Calculated properties

compound	space group	case	method	remark	result	experimental value
tetragonal Sc5Si3	I4/mcm, #140	(101) slab, thickness t = 7.1 Å	r²SCAN+rVV10	-	specific surface energy 1.53 J/m²	-
monoclinic Au2Zn2Al	P2/c, #13	-	r²SCAN+SOC	-	density of states N(E) averaged over approximately EF ± 0.4 eV 0.279 states/eV per atom	-
monoclinic V5Mo	C2/m, #12	-	r²SCAN	-	computed E_gap 0.00 eV	-
tetragonal ZrIn3	I4/mmm, #139	(100) slab, thickness t = 8.4 Å	MS-B86bl	-	computed E_gap 0.00 eV	-
trigonal Cd5ZnSTe5	P3m1, #156	neutral S antisite on the Te site (site 2 of 5), vs. pure elements, 36 atoms/cell	GGA-PBEsol	-	formation enthalpy -0.14 eV	-
monoclinic ordered FrCl0.4I0.6	C2/m, #12	-	HSE	-	cell volume per atom 55.7 A^3/atom	-
rhombohedral FeGa	R-3m, #166	Ru replacing Fe (site 1 of 3), 1 out of 13	vdW-DF2	doubtful: it includes the strain energy of another functional's geometry	substitution energy E_sub 0.44 eV	-
triclinic Pd13Ni2	P-1, #2	-	HISS	-	net magnetization 0.50 Bohr magnetons per atom	-
triclinic ordered In0.5Ga0.5AlBP3	P1, #1	-	PET-OMat-S (machine-learned potential)	-	E_form -0.29 eV per atom	-
monoclinic Ga7AlN5As3	Cm, #8	-	BEEF-vdW	-	density of states N(E) averaged over approximately EF ± 0.4 eV 0.090 states/eV per atom	-
rhombohedral La8As4PSe3	R-3m, #166	Sr replacing La (next to 3 As and 3 Se), 1 out of 16	r²SCAN	-	substitution energy E_sub 0.29 eV	-
C15 TaV2	-	Sb replacing Ta, 1 out of 8	r²SCAN+SOC	-	substitution energy E_sub 0.34 eV	-
tetragonal ordered CuI0.5Cl0.5	P-4m2, #115	-	GFN1-xTB (tight binding)	-	cell volume per atom 25.1 A^3/atom	-
cubic SrGd2O4	Fd-3m, #227	neutral O vacancy, supercell of 28 atoms	GGA-PBEsol	-	average nearest-neighbor outward relaxation at the defect site 0.078 angstrom; largest displacement magnitude among host-lattice atoms 0.098 angstrom	-
Cd2Zn3S3Se2	R3m	-	PET-MAD-S 1.6 (machine-learned potential)	-	bulk modulus K 61 GPa	-
CrB-type nickel monoboride	-	-	r²SCAN	-	cell volume per atom 7.9 A^3/atom	volume 8.02 Å³/atom (diffraction)
cubic MgLaYAl	F-43m, #216	(110) slab, thickness t = 5.3 Å	r²SCAN	-	nearest-neighbor distance averaged over all atoms 3.172 angstrom; z_max − z_min of the slab's atomic positions 3.517 angstrom; shortest interatomic contact 3.100 angstrom	-
triclinic H6CdI2C2N2O2	P-1, #2	neutral Ar in an interstitial position, vs. pure elements, 30 atoms/cell	rev-vdW-DF2	-	formation enthalpy 1.01 eV	-
monoclinic Ca2HgBr6	C2/m, #12	atomically thin sheet, 1-layer	r²SCAN+D3(BJ)	-	E_form -1.84 eV per atom	-
Cs2PbCl6	P-3	neutral Cl vacancy, 27-atom cell	revM11	doubtful	computed widest band gap in the vicinity of the Fermi level 5.501 eV	-
monoclinic ordered Mg0.5Cd0.5Te0.5S0.5	Cm, #8	-	r²SCAN	doubtful	directionally averaged hole effective mass (harmonic mean) 0.635 m_0	-
La3CuN3	P4/mmm	neutral La vacancy (6-fold site), 28-atom cell, from the pure elements	HSE	doubtful: it includes the strain energy of another functional's geometry	formation enthalpy 4.81 eV	-
hexagonal RuB (ruthenium monoboride)	P63/mmc, #194	(10-10) slab, thickness t = 4.9 Å	vdW-DF-C09	-	WF 5.27 eV	-
Ga5AlAs5Sb	Pm	Pb substituting for Al, 1 in 4	HSE	-	substitution energy E_sub 2.22 eV	-